Computed values

Pd₃Ni₃V₂ (Fmmm, #69)
functional: r2SCAN+rVV10
density of states within about 0.2 eV of the Fermi level: 0.842 states/eV per atom
spin polarisation near the Fermi level: 90.82 %
largest spin moment on one atom: 1.503 μB

Ni₃WV₃Si₅ (R3m, #160)
functional: MACE-MPA-0 (machine-learned potential)
shear modulus (Hill average): 39.10 GPa
Young's modulus (Hill average): 107.8 GPa
elastic constant C11: 164.6 GPa
elastic constant C12: 121.8 GPa
elastic constant C13: 135.9 GPa
elastic constant C33: 255.1 GPa

Bi₄CdPd₃Sr₂ (P-4m2, #115)
functional: HISS
remark: doubtful
density of states within about 0.2 eV of the Fermi level: 0.287 states/eV per atom

chalcopyrite zinc tin phosphide, +1% (001) biaxial strain
functional: r2SCAN meta-GGA
median energy of the optical transitions: 4.266 eV
energy relative to the unstrained cell: 1.537 meV/atom
mean in-plane stress, positive in tension: 1.119 GPa

WOBr₄ (tungsten(VI) oxytetrabromide) (I4, #79), -1.5% (001) biaxial strain
functional: DFT-LDA
remark: doubtful
hole mass (harmonic mean over directions): 0.395 m_e
energy relative to the unstrained cell: 1.828 meV/atom
mean in-plane stress, positive in tension: -0.874 GPa

tetragonal strontium titanium oxide, 3 GPa
functional: GGA-PBEsol
mean electron effective mass: 0.58 electron masses
experimental value: SrTiO3 (I4/mcm) at ambient pressure: electron mass = 1.5 m_e (single crystal, quantum oscillations)

HfSn2S2Te2Se2 (C2/m), on the lattice of TiSn2S2Te2Se2
functional: r2SCAN+D3(BJ)
density of states within about 0.2 eV of the Fermi level: 0.278 states/eV per atom

epsilon-molybdic oxide, [100]–[010] shear strain: +4.5%
functional: rev-vdW-DF2
calculated smallest direct gap: 2.625 eV
experimental value: MoO3 (orthorhombic alpha-MoO3, Pnma): smallest direct gap = 3.2 eV (nanostructure, diffuse reflectance spectroscopy)

Zn₄NiZr₅ (P4/mmm, #123)
functional: MACE-MPA-0 (machine-learned potential)
lowest optical phonon at the zone centre (negative if imaginary): 46.16 cm⁻¹

AgK₂Cl (Cmcm, #63)
functional: DFT-LDA
formation energy: -1.0 eV per atom

half-Heusler PtTiGe, [001]–[110] shear strain: +3.6%
functional: DD-r2SCANH
calculated band gap: 1.3 eV

Ta₂BaS₆ (C2/m, #12)
functional: HSE06 hybrid DFT
volume: 27 Å³ per atom

Bi3InS6 (R3m)
functional: HSE06+D3
volume: 25 Å³ per atom

MoC (molybdenum monocarbide) (P6₃/mmc, #194), using the MoN cell parameters
functional: PBEsol+DMFT
largest lasting moment of a d shell in the paramagnet: 0.111 μB
largest instantaneous moment of a d shell: 1.714 μB
mass enhancement of the quasiparticles: 1.082

CoRh₃Ru₄ (Pm, #6)
functional: GGA-PBEsol
lattice constant a: 4.630 Å
lattice constant b: 2.673 Å
lattice constant c: 8.453 Å
density: 12.26 g/cm³
mean distance to the nearest neighbour: 2.594 Å
β of the conventional cell: 90.01 °

NaCu2VS4 (P-42m), +2.4% uniaxial strain along [110], other dimensions held
functional: HSE06 hybrid DFT
mean distance to the nearest neighbour: 2.284 Å
shortest distance from S to its first shell of neighbours: 2.168 Å
longest distance from S to its first shell of neighbours: 2.327 Å

tetragonal yttrium disilicide
functional: r2SCAN meta-GGA
formation energy: -0.6 eV per atom

BiSnAg (P-43m, #215)
functional: LAK
formation energy: 0.2 eV per atom

HfTiN2O (I4mm)
functional: GGA-PBEsol
formation energy: -2.2 eV per atom

Nb₂Rb₃S₁₁ (C2/c, #15)
functional: HSE06 hybrid DFT
calculated smallest direct gap: 2.396 eV

IrRu₂Ti₃ (I4/mmm, #139), -1.2% (001) biaxial strain
functional: optPBE-vdW
density of states within about 0.4 eV of the Fermi level: 0.884 states/eV per atom

UPt2In (I4/mmm), +3% biaxial strain in the (001) plane, other dimensions held
functional: rev-vdW-DF2
net magnetic moment: 0.0 μB per atom

Hf2MnCo3 (R-3m)
functional: DFT-LDA
remark: without LO-TO splitting
highest zone-center phonon frequency: 332 cm⁻¹

GaIn₂BiTe₆ (Cm, #8)
functional: HSE06+D3(BJ)
calculated smallest direct gap: 1.135 eV

PbGe2S3 (P21/m)
functional: PET-OMat-S (machine-learned potential)
remark: doubtful: it relaxed to a cell whose proportions differ from the given one's by over 8%
formation energy: -0.3 eV per atom

AuMgBa₆ (I4/mmm, #139)
functional: r2SCAN+SOC
density of states within about 0.2 eV of the Fermi level: 1.132 states/eV per atom

Sn₂CdPbSe₄ (Cccm, #66)
functional: PET-MAD-S 1.6 (machine-learned potential)
transverse speed of sound in a polycrystal: 1.903 km/s
elastic Debye temperature: 211.2 K

BiSb₅Se₆Te₃ (P3m1, #156)
functional: DFT-LDA
remark: doubtful: it includes the strain energy of another functional's geometry
formation energy: -0.2 eV per atom

K2SnF6 (Fm-3m)
functional: GGA-PBEsol
formation energy: -2.7 eV per atom

K2NiF4-type C2S (I4/mmm, #139)
functional: HSE06 hybrid DFT
mean electron effective mass: 0.60 electron masses

NiLa₂O₄ (I4/mmm, #139), under uniaxial strain of +4.5% in the [001] direction
functional: PBEsol+SOC
remark: not the ground state
density of states within about 0.2 eV of the Fermi level: 0.284 states/eV per atom
largest spin moment on one atom: 0.558 μB
largest orbital moment on one atom, in size: 0.019 μB
experimental value: unstrained NiLa2O4 (phase not stated): ordered moment = 1.68 μB (for Ni, neutron diffraction)

Zr₄HfC₄O (I4/mmm, #139)
functional: SevenNet-l3i5 (machine-learned potential)
remark: without LO-TO splitting
highest zone-center phonon frequency: 593 cm⁻¹